First-principles data

| crystal | symmetry | method | density of states within about 0.4 eV of the Fermi energy [states/eV per atom] | spin polarization near the Fermi level [%] | maximum local spin moment [μB] | measured |
|---|---|---|---|---|---|---|
| Cu2Sb-type manganese aluminum germanide | P4/nmm | HISS | 0.259 | -9.77 | 4.050 | ordered moment = 1.4 μB (powder, for Mn, neutron diffraction) |